DFT results

PrSF (P4/nmm, #129); LDA+U; highest spin moment of any atom: 1.930 Bohr magnetons
NdAlH6 (R-3m), (11-20) surface, 6.3 Å film; v2-sregTM; highest spin moment of any atom: 2.775 Bohr magnetons
cupric molybdate-III; PBEsol+U (remark: not the ground state); highest spin moment of any atom: 0.000 Bohr magnetons
Ca6TiO8 (Fm-3m), N substituting for O (5-fold site), 12.5% N; LAK (remark: doubtful: the cells may be in different spin or electronic states, so their differences needn't come from the stated change); highest spin moment of any atom: 0.527 Bohr magnetons
Hf6FeCo2N6 (Fmmm, #69); DFT-r2SCAN (remark: doubtful); highest spin moment of any atom: 0.872 Bohr magnetons
Ba2CuP2O8 (C2/m), (001) surface, 19.8 Å film; DFT-r2SCAN (remark: not the ground state); highest spin moment of any atom: 0.699 Bohr magnetons
MgCoO3 (0001) surface (R-3, #148), 4.5 Å film; DFT-r2SCAN; highest spin moment of any atom: 0.747 Bohr magnetons
Cs2MoCl4I2 (I4/mmm); r2SCAN+rVV10; highest spin moment of any atom: 1.496 Bohr magnetons
CoCuF6 (R-3, #148); DFT-r2SCAN (remark: doubtful); highest spin moment of any atom: 3.014 Bohr magnetons
V4SiSe8 (001) surface (F-43m, #216), 5.0 Å film; DFT-r2SCAN; highest spin moment of any atom: 1.931 Bohr magnetons
SrH2PbO2Br2 (Cm), N substituting for O (2-fold site), 1 in 16; DFT-HSE06 (remark: doubtful: the result may have an error that comes from the set-up or the analysis); highest spin moment of any atom: 0.275 Bohr magnetons
tetragonal double perovskite barium holmium tantalate (100) surface, 5.9 Å film; DFT-PBEsol (remark: doubtful: the result may have an error that comes from the set-up or the analysis); highest spin moment of any atom: 3.797 Bohr magnetons
caesium hexachlororuthenate(IV) (Fm-3m, #225), (110) surface plane, 14.3 Å film; AM05; highest spin moment of any atom: 1.388 Bohr magnetons
wolframite-type gallium orthotantalate (P2/c, #13), Se_Ga, 1 in 4; DFT-r2SCAN (remark: doubtful: differences from other cells or methods may come from unequal k-meshes, smearings or other settings); highest spin moment of any atom: 0.261 Bohr magnetons
BaGdO3 (R-3c), (10-10) surface, 7.1 Å film; DFT-PBEsol; highest spin moment of any atom: 6.709 Bohr magnetons
Sr3CaIrO6 (R-3c, #167); r2SCAN+D3(BJ)-ATM; highest spin moment of any atom: 0.516 Bohr magnetons
SmMoO4Cl (C2/m, #12); DFT-r2SCAN; highest spin moment of any atom: 4.845 Bohr magnetons
MnBiS2Cl (010) surface (Pnma, #62), 7.7 Å film; TASK (remark: not the ground state); highest spin moment of any atom: 4.594 Bohr magnetons
CaIrO4 (P21/c), (010) surface, 5.1 Å film; HSE12s; highest spin moment of any atom: 0.405 Bohr magnetons
SrVP2O8 (C2/m); BEEF-vdW; highest spin moment of any atom: 0.980 Bohr magnetons
orthorhombic copper metagermanate, 2D sheet, 2 layers; HSE12 (remark: not the ground state); highest spin moment of any atom: 0.795 Bohr magnetons
Sr5CaO6 (C2/m, #12), P_O (site 2 of 2), 1 in 24; DFT-HSE06 (remark: doubtful: two programs disagree under PBEsol); highest spin moment of any atom: 0.584 Bohr magnetons
CrSiTe3 (R-3); SCAN; highest spin moment of any atom: 3.297 Bohr magnetons [experiment: ordered moment 2.8 μB (rhombohedral van der Waals layered, single crystal, for Cr, 2 K, isothermal magnetization)]
HfTa3Mn8 (P3m1, #156), Co_Mn (site 4 of 4), 12.5% Co; r2SCAN+rVV10; highest spin moment of any atom: 2.625 Bohr magnetons
Ir3In7 (Im-3m, #229), In_i⁰, 40-atom cell; HSEsol; highest spin moment of any atom: 0.056 Bohr magnetons
gallium monophosphide, Se_Ga, 3.7% Se; DFT-HSE06; highest spin moment of any atom: 0.150 Bohr magnetons
CsFe2S3 (C2/m, #12); DFT-PBEsol; highest spin moment of any atom: 1.842 Bohr magnetons
V3GaO8 (P1, #1), Se_O (site 6 of 8), 1 in 24; DFT-r2SCAN (remark: doubtful: the cells may differ in a second way, such as a distortion that only some of them made, so their differences needn't come from the stated change); highest spin moment of any atom: 1.048 Bohr magnetons
double perovskite lanthanum cobalt manganese oxide (010) surface (P21/c, #14), 10.8 Å film; DFT-HSE06; highest spin moment of any atom: 2.815 Bohr magnetons
CrTiZrN3 (I4mm, #107); HISS; highest spin moment of any atom: 2.982 Bohr magnetons
LiFeO3 (P1, #1); DFT-r2SCAN (remark: not the ground state); highest spin moment of any atom: 2.344 Bohr magnetons
Cr2O3, (010) film, about 8 Å thick, with Mn for the outermost Cr; DFT-HSE06; highest spin moment of any atom: 3.812 Bohr magnetons